{"formula": "Ta7Pt", "sg": "I4/mmm, tetragonal", "case": "-1.5% axial strain along [100] at fixed cross-section", "xc": "OFR2", "calculated band gap [eV]": 0.00}
{"formula": "SrCO3 (strontium carbonate)", "sg": "R3m, rhombohedral", "xc": "HSE", "calculated band gap [eV]": 6.27}
{"formula": "FeSi (iron monosilicide)", "sg": "Pm-3m, cubic", "case": "+2% biaxial strain parallel to (110), zero out-of-plane strain", "xc": "TPSS", "calculated band gap [eV]": 0.00, "experiment": "unstrained FeSi (cubic B20, P213): band gap = 0.07 eV (single crystal, infrared reflectivity)"}
{"formula": "orthorhombic SiS2", "sg": "Ibam", "case": "-2.25% uniaxial strain along [010], other dimensions held", "xc": "r2SCAN+D3(BJ)", "calculated band gap [eV]": 3.11}
{"formula": "Ca4YScS6", "sg": "C2/m", "xc": "HSE", "calculated band gap [eV]": 0.00}
{"formula": "Ag3Zn2Al", "sg": "Cmmm, orthorhombic", "xc": "r²SCAN", "calculated band gap [eV]": 0.00}
{"formula": "Ba2ZrSnO6", "sg": "I4/m, tetragonal", "xc": "HSE", "calculated band gap [eV]": 5.93, "experiment": "BaZr0.5Sn0.5O3 (alloy, Pm-3m): band gap = 4.2 eV (UV-vis diffuse reflectance at room temperature)"}
{"formula": "Cd4SSe3", "sg": "R3m, rhombohedral", "case": "ε_biax = -1% in the (0001) plane", "xc": "HSE", "calculated band gap [eV]": 1.51}
{"formula": "Sc3SnO", "sg": "Pm-3m, cubic", "case": "constrained to the La3SnO lattice", "xc": "GGA-PBEsol", "calculated band gap [eV]": 0.00}
{"formula": "HfSTe", "sg": "P3m1, trigonal", "xc": "r2SCAN+D3(BJ)", "remark": "doubtful: so small a gap may close between the k-points", "calculated band gap [eV]": 0.09}
{"formula": "CdAl3N", "sg": "Pm-3m, cubic", "xc": "HISS", "calculated band gap [eV]": 0.00}
{"formula": "Ca3HgF8", "sg": "Pm-3m", "xc": "GGA-PBEsol", "calculated band gap [eV]": 3.17}
{"formula": "HfWZn4", "sg": "F-43m, cubic", "xc": "r²SCAN", "calculated band gap [eV]": 0.00}
{"formula": "Ca4LaY3Zn4", "sg": "Cm, monoclinic", "xc": "vdW-DF3-opt2", "calculated band gap [eV]": 0.00}
{"formula": "wurtzite magnesium selenide", "xc": "r2SCANh", "calculated band gap [eV]": 3.90, "experiment": "MgSe (zincblende, F-43m): band gap = 4.0 eV"}
{"formula": "BeMgCd2Te4", "sg": "P-42m, tetragonal", "case": "ε_biax = +0.8% in the (001) plane", "xc": "r²SCAN", "calculated band gap [eV]": 2.01}